First-principles data

trigonal SnGe6Si (P3m1)
functional: MS2
average volume per atom: 23.9 Å3/atom

IrO2 (P42/mnm), +1% uniaxial strain along [100]
functional: SevenNet-0 (machine-learned potential)
average volume per atom: 11.0 Å3/atom
lab value: unstrained IrO2 (P42/mnm): volume = 10.68 Å³/atom (diffraction)

monoclinic Mg5CdSe6 (Cm)
functional: DFT (PBEsol)
average volume per atom: 26.5 Å3/atom

monoclinic CuNbO3 (C2/m), +0.8% biaxial strain in the (001) plane
functional: PET-OMAD-S+D3(BJ) (machine-learned potential)
average volume per atom: 12.9 Å3/atom
lab value: unstrained CuNbO3 (C2/m): volume = 13.54 Å³/atom (diffraction)

rhombohedral B6Si (R-3m)
functional: PET-OMat-S (machine-learned potential)
average volume per atom: 9.3 Å3/atom
lab value: B6Si (Pm-3m): volume = 10.06 Å³/atom (diffraction)

rhombohedral In5Ga2P3Sb4 (R3m)
functional: DFT (PBEsol)
average volume per atom: 29.0 Å3/atom

cubic Ta6PdSb (Pm-3)
functional: rSCAN
average volume per atom: 17.9 Å3/atom

AlCl2I (C2/m)
functional: DFT-LDA
remark: doubtful: it relaxed to a cell whose proportions differ from the given one's by over 8%
average volume per atom: 30.4 Å3/atom